DFT results

Crystal  Space group  System  Theory  Cell volume per atom [Å^3/atom]  experiment
cubic NbBaO3  -  -  r2SCAN  13.8  volume 13.18 Å³/atom (diffraction)
CuNiAs  No. 216  -  LDA  13.4  -
TlK2CsCl4  No. 10  -  HSE06  35.4  -
MnNi2Ga  P4/mmm  -  r2SCAN  12.1  -
HfBaP2  No. 12  -  PBEsol  23.5  -
InAlWO6  P-31c  -  r2SCAN+D3(BJ)-ATM  10.9  -
ZrLaGe  No. 69  -  r2SCAN+SOC  25.5  -
GaNi4Hf  No. 65  -  SevenNet-0 (machine-learned potential)  13.2  -
AlIn2P3  No. 156  -  r2SCAN  23.9  -
LaIrH6  R-3m  +1.2% biaxial strain in the (11-20) plane  vdW-DF-cx  9.2  -
MoV2TiO6  No. 146  -  PET-OMat-S (machine-learned potential)  11.3  -
TaLaSe4  No. 36  -  r2SCAN  26.6  -
ordered Mg0.5Cd0.5Te  No. 26  -  HSE06  34.5  -
YNi4Si  Cmmm  -  r2SCAN  13.3  -
Hf2Ge  No. 140  +4.5% [100] uniaxial strain  MS0  19.2  -
AlGaCu  No. 129  -  TPSS  15.8  -